(11-20) InGaS3 surface (#169) by r2SCAN+rVV10 => surface formation energy 0.6 J m-2
(001) V2O5 surface (#12) by r2SCAN => ionization potential (IP) 9.6 eV
Mg3IrO6 (#14) by r2SCAN => calculated density 5.93 g cm⁻³, cohesive energy (E_coh) 4.97 eV/atom
LaMgGaTe4 (#82) by r2SCAN+rVV10 => computed Eg^dir 0.79 eV
Fe9Rh4Pd3 (Pm-3m) by r2SCAN => calculated density 9.53 g cm⁻³, decomposition energy ΔEd (compound minus competing phases) 72 meV per atom, cohesive energy (E_coh) 4.87 eV/atom, Fermi-level density of states 0.94 per eV per atom
HgNiO2 (#166) by r2SCAN+U => maximum magnetic moment on an individual atom 1.69 μB, saturation magnetisation μ_0M_s 0.00 T, energy gain of the FM state over the most stable alternative spin configuration -14 meV per magnetic atom
Mg3CrN4 (#31) by r2SCAN => shear modulus 60 GPa, modulus of elasticity in tension 156 GPa
Sb3S4 (#14) by r2SCAN+rVV10 => computed Eg^dir 1.07 eV
LiMn4Ir2Pt4Cu (#123) by r2SCAN => net magnetic moment μ 0.0 μB per atom
LiGaO2 (Pna21), (010) surface by r2SCAN => surface formation energy 1.4 J m-2
Zr2TaTc4C3 (#139) by r2SCAN (remark: the magnetic order is undecided) => net magnetic moment μ 0.0 μB per atom
Rb3Y2(AsO4)3 (#5), nonmagnetic calculation by r2SCAN => mean atomic volume 16 Å³ per atom
NiPd3 (#194) by r2SCAN => shear modulus 42 GPa, modulus of elasticity in tension 117 GPa
Ba2Ir2S5 (#29) by r2SCAN => mean atomic volume 23 Å³ per atom
TmY3Se3S3 (#199) by r2SCAN => calculated density 4.74 g cm⁻³, decomposition energy ΔEd (compound minus competing phases) 21 meV per atom
NaGaSn7 (#215) by r2SCAN+rVV10 => shear modulus 28 GPa, modulus of elasticity in tension 69 GPa
Mg3SeS2 (#9) by r2SCAN => shear modulus 20 GPa, modulus of elasticity in tension 54 GPa
BaZr3O4N2 (#12) by r2SCAN => mean atomic volume 18 Å³ per atom
MoN (#156) by r2SCAN => E_form -0.5 eV/atom [observed: MoN (phase not stated): formation enthalpy = -70 kJ/mol]
Nb5Si3 (I4/mcm), compare: mixture by LDA => LDA equilibrium volume 15.55 Å³ per atom, E_form calculated within the LDA -0.717 eV/atom [observed: volume = 15.91 Å³/atom (diffraction), formation enthalpy = -486 kJ/mol (298 K)]
(110) PtZnSi surface (#216) by r2SCAN => surface formation energy 1.2 J m-2
Ni2MoO5 (#141) by HSE06 => computed Eg^dir 2.31 eV, computed electronic band gap Eg with SOC included 2.01 eV
TiSi2N4 (P63/mmc) by r2SCAN => net magnetic moment μ 0.0 μB per atom
(010) ZrPd2Pt surface (#63) by r2SCAN => WF 4.8 eV
Y3NiO6 (#36) by r2SCAN+U => mean atomic volume 13 Å³ per atom
NaAu3Al4 (#123) by r2SCAN => mean atomic volume 19 Å³ per atom
Fe2TiO5 (#5) by r2SCAN+U => net magnetic moment μ 0.0 μB per atom
Sr2Sc2O5 (#57) by r2SCAN => calculated density 4.27 g cm⁻³, decomposition energy ΔEd (compound minus competing phases) 31 meV per atom, cohesive energy (E_coh) 6.34 eV/atom
Y4Fe3CoB4 (P-42m) by PBEsol => calculated density 5.53 g cm⁻³, decomposition energy ΔEd (compound minus competing phases) 4 meV per atom, Fermi-level density of states 1.02 per eV per atom
ScTa3N6 (#146) by r2SCAN => computed electronic band gap 1.9 eV
PrZn3MnN4 (C2/m) by r2SCAN => calculated density 6.57 g cm⁻³, decomposition energy ΔEd (compound minus competing phases) 20 meV per atom
Ru2IrO5 (#31) by r2SCAN => E_form -0.8 eV/atom